DFT results

PBEsol run on CaMgAg4Au in I-4m2 finished: mean atomic volume = 19 Å³/atom
r2SCAN+SOC run on ZrPtGe in Pnma finished: mean atomic volume = 17 Å³/atom; vs experiment: volume = 16.91 Å³/atom (295 K, diffraction)